Calculations on PuSc2Rb3S6 (C2/m, monoclinic) with r2SCAN+rVV10 shifted to the HSE06 gap yield a calculated excess of the optical onset over the energy gap of 0.49 eV, a direct absorption edge (α = 10 μm⁻¹) of 3.51 eV, a direct-transition absorption coefficient α(589 nm) of 0.00 per μm and a η_max of an ideal 0.5 μm thick solar cell (direct transitions only) of 7.4 %.
With r2SCAN+rVV10, we obtain for IrTe5 (C2/m, monoclinic) a maximum ρλ over the transport axes of 19.2 ×10⁻¹⁶ Ω m².
With r²SCAN, we obtain for CdGeO3 ilmenite a G-modulus of 60.6 GPa, a Young modulus of 163 GPa, a Poisson ratio of 0.35, a mass density of 6.83 g/cm3, a bulk modulus of 172 GPa and a universal anisotropy index A^U of 1.5. In the lab, CdGeO3 (diopside type, C2/c) shows a density of 5.7 g/cm³ (direct density measurement).
With r2SCAN+rVV10 shifted to the HSE06 gap, we obtain for C4H13N3NiO6V2 (P-1, triclinic) a refractive index at 589 nm in a direction 61° from the b axis of 1.84, a refractive index at 589 nm in a direction 31° from the b axis of 1.89 and a principal index of refraction at λ = 589 nm with vibration direction 33° from c of 1.91.
With r²SCAN, we obtain for Sr7Ge3N2 (Cmmm) an interband contribution to ε2 at 3 eV of 11 and an interband contribution to ε2 at 5 eV of 5.3.
With r²SCAN, we obtain for ZrTiPt (Imma) an unsigned quadrupole coupling constant (QCC) of Ti of 13.1 MHz and a highest Ti NQR frequency of 2.56 MHz.
Calculations on SrNbF7 (P21/m) with r²SCAN yield an average electron effective mass of 19.00 m0.
Calculations on Mn5S6 (C2/m) with r²SCAN yield a plasma frequency of 2.45 eV, an rms electron group velocity at EF of 3.86 ×10⁵ m/s, a resistivity–mean free path product (ρλ) of 34.0 ×10⁻¹⁶ Ω m², a lowest Drude plasma frequency of 1.84 eV, a largest principal plasma frequency of 2.87 eV and a ρ × λ (best axis) of 25.6 ×10⁻¹⁶ Ω m².
With r²SCAN, we obtain for BaCN2 (P3_121, trigonal) an energy above the ground-state hull of 19 meV per atom, a cohesive energy of 5.73 eV atom⁻¹ and a mass density of 4.43 g/cm3. Experiment gives BaCN2 (orthorhombic, Pn21a or Pnma) a density of 3.11 g/cm³ (single crystal, X-ray density, X-ray diffraction).
With r²SCAN, we obtain for In4Mg2CaBa (R-3m, rhombohedral) a Ba-5d N(EF) per eV per Ba atom of 0.44, a Ca-3d N(EF) per eV per Ca atom of 0.27, an In-5s N(EF) per eV per In atom of 0.047 and an In-5p N(EF) per eV per In atom of 0.28.
Calculations on Fe9Ti2La (R-3m, rhombohedral) with r²SCAN yield a plasma frequency of 2.81 eV, an rms electron group velocity at EF of 2.73 ×10⁵ m/s, a resistivity–mean free path product (ρλ) of 20.8 ×10⁻¹⁶ Ω m², a lowest Drude plasma frequency of 2.54 eV, a largest principal plasma frequency of 2.94 eV and a ρ × λ (best axis) of 18.5 ×10⁻¹⁶ Ω m².
Calculations on SrMoB2O6 (R-3, rhombohedral) with HSE yield a maximum magnitude of the atomic-sphere moment μ(Mo) of 1.16 Bohr magnetons.
Calculations on C12H22Se2Si2 (P-1, triclinic) with r2SCAN+rVV10 yield an electron DOS effective mass of 7.5 m0, an effective conduction band density of states (300 K) of 5.2e+20 cm⁻³, a gap to the next-higher conduction band of 0.10 eV, a valence-band hole effective mass of 6.1 m0, a valence-band density-of-states effective mass of 7.0 m0 and a valence band effective density of states Nv at 300 K of 4.7e+20 cm⁻³.
With r²SCAN, we obtain for Sn3AuCa4 (Pmm2, orthorhombic) an average partial charge on calcium by Bader partitioning of 1.38 e, an average partial charge on gold by Bader partitioning of -1.70 e and an average partial charge on tin by Bader partitioning of -1.27 e.
Calculations on Si3C (P-4m2, tetragonal) with r²SCAN yield a maximum ρλ over the transport axes of 150 ×10⁻¹⁶ Ω m².
Calculations on Zn3Au6Ca2 (R-3c, rhombohedral) with r²SCAN yield an interband contribution to ε2 at 0.5 eV of 93, an interband contribution to ε2 at 0.75 eV of 54, an interband contribution to ε2 at 1 eV of 33, an interband contribution to ε2 at 1.25 eV of 22, an interband contribution to ε2 at 1.5 eV of 17 and an interband contribution to ε2 at 2 eV of 16.
With r2SCAN+U, we obtain for RhMnLi3O6 (C2, monoclinic) an atomic volume of 9.5 Å³/atom.
Calculations on C7H5Br2NO (P2_12_12_1, orthorhombic) with r2SCAN+SOC yield a magnitude of the valence-band spin splitting of 4 meV, a valence-band linear Rashba/Dresselhaus spin-splitting coefficient of 0.05 eV Å and a spin-orbit-induced spin splitting in the conduction band of 0.00 meV.
Calculations on LaScPt2Zn (I-4m2) with r²SCAN yield an interband contribution to ε2 at 0.5 eV of 67, an interband contribution to ε2 at 0.75 eV of 64, an interband contribution to ε2 at 1 eV of 36, an interband contribution to ε2 at 1.25 eV of 22, an interband contribution to ε2 at 1.5 eV of 15 and an interband contribution to ε2 at 2 eV of 13.
Calculations on Au2Ir2Sc5 (Cmce, orthorhombic) with r²SCAN yield an atomic volume of 19.8 Å³/atom.
Calculations on HgTl (Pm-3m) with r²SCAN yield an atomic volume of 28.2 Å³/atom. In experiments on HgTl (Pm-3m), the volume is 25.64 Å³/atom (diffraction).
Calculations on Al5PtZr (P4/mmm, tetragonal) with r²SCAN yield a ratio of absorption cross-section to particle volume for a small sphere suspended in water at wavelengths of 400 to 700 nm of 15 μm²/μm³ and a ratio of absorption cross-section to particle volume for a small sphere suspended in water at wavelengths of 700 to 1350 nm of 6.0 μm²/μm³.
With r²SCAN, we obtain for Pu2CePN5 (I4/mcm, tetragonal) an electronic density of states N(EF) with SO coupling of 1.13 per eV per atom.
Calculations on BiSc2Te (Pbcm, orthorhombic) with r2SCAN+rVV10 yield an electronic DOS at the Fermi energy of 0.49 per eV per atom.
With r²SCAN, we obtain for ordered W0.8Mo0.2 (I4/m, tetragonal) a bulk modulus of 311 GPa.
Calculations on Nb6TaTi (Amm2, orthorhombic) with r²SCAN yield a C11 of 211 GPa, a C12 of 141 GPa, a C13 of 157 GPa, a C22 of 239 GPa, a C23 of 127 GPa and a C33 of 210 GPa.
With r²SCAN, we obtain for Ga2Y3Ge3 (I4cm, tetragonal) an energy width ΔE of the hyperbolic window of 0.00 eV and an average interband dielectric loss factor ε″ over the 800–2500 nm band of 38.
With r2SCAN+rVV10, we obtain for RnF4 (P2_1/c, monoclinic) an electron effective mass along a direction 12° from [001] of 1.8 m0, an effective mass of electrons along the crystallographic b axis of 3.0 m0 and an electron mass in a direction 12° away from the perpendicular to the b–c plane of 3.4 m0.
With r²SCAN, we obtain for MgAg2Ga2 (I4/mmm) an Ag-4d N(EF) per eV per Ag atom of 0.059, a Ga-4s N(EF) per eV per Ga atom of 0.077 and a Ga-4p N(EF) per eV per Ga atom of 0.46.
With r2SCAN+U, we obtain for BaCo2(AsO4)2 (R-3) a C15 of -2.4 GPa.
Calculations on LaPtSi3 (I4mm) with r²SCAN yield an average QTAIM atomic volume of La of 20.4 Å3, an average QTAIM atomic volume of Pt of 24.4 Å3 and an average QTAIM atomic volume of Si of 15.7 Å3.
With r2SCAN+rVV10, we obtain for C14H28N4O18S2V2 (P-1, triclinic) an average spin moment per V atom including induced moments of 1 Bohr magnetons.